{"formula": "Pd5Ge2Si3", "sg": "C2/m", "case": "at 2 GPa", "xc": "PBEsol", "remark": "doubtful: the average over energy may be far from the value at the Fermi level itself, and can even change the other way", "mean density of states in a window of roughly ±0.2 eV centred on EF [states/eV per atom]": 0.326}
{"formula": "Cu", "sg": "Fm-3m", "xc": "PBEsol", "remark": "doubtful", "polycrystalline longitudinal sound velocity [km s⁻¹]": 5.239, "polycrystalline transverse sound velocity [km s⁻¹]": 2.568, "Debye temperature from elastic constants [K]": 383.3, "experiment": "longitudinal speed of sound 5.01 km/s (298 K), transverse speed of sound 2325 m/s, or 2.325 km/s (293 K), Debye temperature 343 K (compiled low-temperature limit)"}
{"formula": "InGaN2", "sg": "P3m1", "case": "uniaxial strain ∥ [1-100]: +1.5%", "xc": "PET-MAD-S 1.6 (machine-learned potential)", "atomic volume [A^3/atom]": 13.5}
{"formula": "wurtzite copper(I) iodide", "sg": "P63mc", "xc": "MACE-MPA-0+D3(BJ) (machine-learned potential)", "remark": "without LO-TO splitting", "top zone-centre optical mode [cm-1]": 152, "experiment": "CuI (zinc blende (gamma), F-43m): highest zone-centre phonon 133.3 cm⁻¹ (single crystal, 10 K, first-order Raman scattering)"}